According to r2SCAN, MgCo$_{2}$Si (space group P4/mmm, no. 123) has a mean atomic volume of 12 A^3/atom. At the r2SCAN level, La$_{4}$CoPt (space group C2/c, no. 15) shows a mean atomic volume of 30 A^3/atom. According to r2SCAN, Mg$_{4}$PdPt$_{15}$ (space group P4/mmm, no. 123) has a mean atomic volume of 15 A^3/atom. According to r2SCAN, Ca$_{2}$Zn$_{7}$ (space group R$\bar{3}$m, no. 166) has a mean atomic volume of 18 A^3/atom. At the r2SCAN level, Y$_{3}$Ni$_{7}$B$_{2}$ (space group R$\bar{3}$m, no. 166) shows a mean atomic volume of 13 A^3/atom. According to r2SCAN, CaRu$_{3}$B$_{2}$ (space group P6/mmm, no. 191) has a mean atomic volume of 13 A^3/atom. According to r2SCAN+rVV10, C$_{10}$H$_{16}$CoN$_{2}$O$_{4}$S$_{4}$ (space group P2$_{1}$/c, no. 14) has a mean atomic volume of 10 A^3/atom. According to r2SCAN+rVV10, MgHg3Cl8 (space group R-3m) has a mean atomic volume of 25 A^3/atom. According to r2SCAN, antiperovskite Ce$_{3}$AlC has a mean atomic volume of 25 A^3/atom. At the r2SCAN level, Cu$_{2}$PdAlSe$_{4}$ (space group I$\bar{4}$2m, no. 121) shows a mean atomic volume of 22 A^3/atom. At the r2SCAN+rVV10 level, K4(O2)Br3 (space group C2/c) shows a mean atomic volume of 30 A^3/atom. According to r2SCAN, (NH$_{4}$)$_{3}$Ga$_{2}$(PO$_{4}$)$_{3}$ (space group C2/c, no. 15) has a mean atomic volume of 9 A^3/atom. According to r2SCAN, dinickel germanide (space group P$\bar{1}$, no. 2) has a mean atomic volume of 12 A^3/atom. At the r2SCAN+U+rVV10 level, KBa$_{2}$MnCl$_{8}$ (space group P$\bar{1}$, no. 2) shows a mean atomic volume of 28 A^3/atom. At the r2SCAN level, CaYIr$_{4}$ (space group F$\bar{4}$3m, no. 216) shows a mean atomic volume of 18 A^3/atom. According to r2SCAN, ZrNi$_{5}$P (space group P4/mmm, no. 123) has a mean atomic volume of 12 A^3/atom. At the r2SCAN+U+rVV10 level, KNaFe$_{2}$Cl$_{6}$ (space group C2/c, no. 15) shows a mean atomic volume of 26 A^3/atom. According to r2SCAN, Cr$_{4}$O$_{2}$SeS (space group Pm, no. 6) has a mean atomic volume of 15 A^3/atom. According to r2SCAN, SrAlF$_{6}$ (space group R$\bar{3}$m, no. 166) has a mean atomic volume of 12 A^3/atom. According to r2SCAN, Sc$_{7}$S (space group Cmcm, no. 63) has a mean atomic volume of 22 A^3/atom. According to r2SCAN+rVV10, C$_{36}$H$_{22}$F$_{10}$ (space group P$\bar{1}$, no. 2) has a mean atomic volume of 10 A^3/atom. According to r2SCAN+rVV10, C$_{7}$H$_{7}$BrOS (space group P2$_{1}$2$_{1}$2$_{1}$, no. 19) has a mean atomic volume of 12 A^3/atom. At the r2SCAN level, Y$_{3}$Co$_{2}$Ga$_{3}$ (space group Cmcm, no. 63) shows a mean atomic volume of 20 A^3/atom. In the lab, P2O3 (P21/m) shows a volume of 16.60 Å³/atom (diffraction). According to r2SCAN+rVV10, phosphorus trioxide (space group P2$_{1}$/c, no. 14) has a mean atomic volume of 15 A^3/atom. According to r2SCAN+rVV10, monoclinic Cs$_2$Pb$_2$Te$_6$U (space group C2/m, no. 12) has a mean atomic volume of 43 A^3/atom. At the r2SCAN level, Sc$_{3}$NiRu$_{2}$Ga$_{3}$ (space group P$\bar{6}$2m, no. 189) shows a mean atomic volume of 16 A^3/atom. According to r2SCAN+rVV10, hexagonal AuLa$_6$Te$_2$ (space group P$\bar{6}$2m, no. 189) has a mean atomic volume of 32 A^3/atom. According to r2SCAN, TiTa5Mo6 (space group Immm) has a mean atomic volume of 16 A^3/atom. Experiment gives AgAlS2 (P3m1) a volume of 18.14 Å³/atom (diffraction). At the r2SCAN level, silver aluminum sulfide (space group R$\bar{3}$m, no. 166) shows a mean atomic volume of 20 A^3/atom. At the r2SCAN+rVV10 level, InAsSe$_{3}$S (space group P1, no. 1) shows a mean atomic volume of 28 A^3/atom. According to r2SCAN+U, V4O3F9 (space group C2) has a mean atomic volume of 12 A^3/atom. In the lab, CaC2 (P-1) shows a volume of 16.32 Å³/atom (diffraction). According to r2SCAN, calcium carbide (space group C2/m, no. 12) has a mean atomic volume of 16 A^3/atom.